Simulation summary

PBEsol run on LuYAl₂O₆ in R32 finished: computed min. direct gap = 5.255 eV
PBEsol run on Au finished: electronic density of states near the Fermi level (within about 0.2 eV) = 0.295 states/eV per atom, mean Fermi speed = 13.12 10⁵ m/s
PBEsol run on ordered K₀.₅Li₀.₅S in P6₃/mmc finished: lowest zone-center optical phonon frequency (negative if imaginary) = -76.06 cm⁻¹
PET-OMat-S (machine-learned potential) run on CoNiZnSn in P4mm, (001) plane strained biaxially by -1.2% finished: strain energy per atom = 1.667 meV per atom, mean biaxial stress (tension positive) = -1.539 GPa
LDA run on Mo2Ti3N5 in Immm (remark: doubtful: it includes the strain energy of another functional's geometry) finished: E_form = -1.5 eV per atom
BLYP run on HfZrMo4 in F-43m, at 10 GPa finished: computed VBM–CBM gap = 0.0 eV
LDA run on SnSi4C5 in I-4m2, -1.5% biaxial strain in the (100) plane finished: computed min. direct gap = 0.980 eV
MEAM (force field) run on Mn₂FeNi₉ in P4/mmm finished: bulk modulus K = 179 GPa
rSCAN run on ZrMo3Si4 in Pmm2 (remark: doubtful) finished: electronic density of states near the Fermi level (within about 0.2 eV) = 0.469 states/eV per atom
SCAN run on KTaO₃ in Pm-3m, (001) plane strained biaxially by -1.2% finished: strain energy per atom = 6.413 meV per atom, mean biaxial stress (tension positive) = -6.837 GPa
HSE06@PBE run on Pb₂ZrSnO₆ in Pmm2, (001) plane strained biaxially by +0.5% finished: computed VBM–CBM gap = 3.5 eV
PET-OMAD-S (machine-learned potential) run on ZnN₂H₄Te in P2₁ finished: mean atomic volume = 13 A^3/atom [measured: volume = 13.15 Å³/atom (293 K, diffraction)]